Simulation summary

## lithium manganese(III) oxide (LiMnO2) in P2/c, No. 13, +4.5% shear deformation between [001] and [010]
DFT-PBE results
remark: doubtful: the differences between the cells may be largely numerical noise or rounding
electron band mass: 1.65 m₀

## hafnium zirconium chromium nitride HfZrCrN3 in Imm2, No. 44, at 2 GPa
DFT-PBEsol results
remark: doubtful
D(E) averaged from about 0.2 eV below to about 0.2 eV above EF: 0.419 states/eV per atom

## 3C-SiC in F-43m, +1.5% uniaxial strain along [110], other dimensions held
DFT (r2SCAN) results
directional harmonic mean hole mass ⟨1/mh*⟩⁻¹: 0.456 m₀
observed: unstrained SiC (3C, F-43m): hole mass = 0.45 m_e

## lanthanum lutetium aluminum oxide LaLuAl2O6 in P-3m1, No. 164
revTPSS results
electron band mass: 0.38 m₀

## In6Se5S, 2D sheet, uniaxial Δa/a0 = +2% at fixed transverse dimensions, with a the shortest lattice vector
DFT (r2SCAN) results
remark: doubtful
directional harmonic mean hole mass ⟨1/mh*⟩⁻¹: 7.198 m₀

## palladium nickel germanide PdNiGe2 in P21/m, No. 11
DFT-PBEsol results
unit-cell edge length a: 5.521 Å
lattice parameter b: 3.506 Å
lattice parameter c: 5.988 Å
crystal density: 8.893 g cm⁻³
average nearest-neighbor distance ⟨dNN⟩: 2.386 Å
angle β between the conventional lattice vectors a and c: 90.31 °

## platinum palladium iridium silicide PtPd2IrSi4 in Pm, No. 6
DFT-PBEsol results
Ir-site bond length averaged over the 6 nearest neighbours: 2.451 Å

## cubic indium nitride
SevenNet-l3i5 (machine-learned potential) results
volume per atom: 16.2 Å³/atom
observed: InN (P63mc): volume = 15.39 Å³/atom (diffraction)

## Sr2MnFeO6 in P4/mmm, +0.75% shear strain between [110] and [001]
DFT-PBEsol results
average nearest-neighbor distance ⟨dNN⟩: 2.051 Å
minimum distance from Mn to its nearest neighbors: 1.897 Å
longest Mn bond length in the first coordination shell: 1.906 Å

## barium cadmium bismuth fluoride BaCdBiF in P4/nmm, No. 129, -1% axial strain in the [001] direction
DFT-PBE results
mean transverse strain ε_trans: 0.269 %

## HfZrN2 in P4/mmm, on the lattice of HfTiN2
revPBE results
lowest q = 0 optical phonon frequency ν_opt (minus sign if imaginary): 184.3 cm-1

## molybdenum tungsten oxide MoWO5 in Amm2, No. 38
DFT (r2SCAN) results
D(E) averaged from about 0.2 eV below to about 0.2 eV above EF: 0.208 states/eV per atom
spin polarization P close to the Fermi level: 24.10 %
highest spin moment of any atom: 0.811 μ_B

## W3MoTe8 in Pmm2
rev-vdW-DF2 results
unit-cell edge length a: 3.536 Å
lattice parameter b: 14.10 Å
lattice parameter c: 6.125 Å
crystal density: 9.073 g cm⁻³
average nearest-neighbor distance ⟨dNN⟩: 2.735 Å
minimum distance from Mo to its nearest neighbors: 2.732 Å

## Co-Fe-Cd compound Co2FeCd in Fm-3m, No. 225
DFT-PBE results
remark: without LO-TO splitting
highest-frequency Γ mode without LO–TO splitting: 234 cm-1

## tantalum vanadium nitride TaVN2 in Pmm2, No. 25
DFT (LDA) results
D(E) averaged from about 0.2 eV below to about 0.2 eV above EF: 0.107 states/eV per atom

## MgGeSSe in R3m, No. 160
DFT-PBE results
crystal density: 4.150 g cm⁻³
average nearest-neighbor distance ⟨dNN⟩: 2.680 Å
unit-cell edge length a: 3.886 Å
lattice parameter c: 19.09 Å
Ge-site bond length averaged over the 6 nearest neighbours: 2.796 Å

## ordered MoSe0.5Te1.5, 2D sheet
DFT-PBE results
unit-cell edge length a: 3.494 Å
lattice parameter b: 6.045 Å
average nearest-neighbor distance ⟨dNN⟩: 2.641 Å
thickness t measured between outermost atomic centres: 3.697 Å

## PZT 50/50 (Pb2ZrTiO6) in Pmm2, No. 25, +1% (100) biaxial strain
DFT-PBEsol results
volume per atom: 13.7 Å³/atom

## indium aluminum telluride InAlTe3 in P63/mmc, No. 194
DFT-PBEsol results
remark: doubtful: it includes the strain energy of another functional's geometry
formation energy: -0.15 eV per atom

## Fe-Co-Pd compound Fe3CoPd8 in P2/m, No. 10
PET-OMat-S (machine-learned potential) results
volume per atom: 14.3 Å³/atom

## silver iron hafnium oxide AgFeHf2O6 in R3, No. 146
PET-OMat-S (machine-learned potential) results
bulk modulus B0: 157 GPa

## Mo3Nb3CN5 in P4mm, No. 99
DFT-PBEsol results
D(E) averaged from about 0.4 eV below to about 0.4 eV above EF: 0.429 states/eV per atom

## ScBiFe2O6 in R3, spins ferromagnetic
DFT-PBEsol results
highest spin moment of any atom: 3.961 μ_B

## vanadium tantalum niobium oxide V2TaNbO8 in Immm, No. 71, +0.8% axial strain in the [001] direction
DFT-PBE results
longest V bond length in the first coordination shell: 2.055 Å
mean transverse strain ε_trans: -0.129 %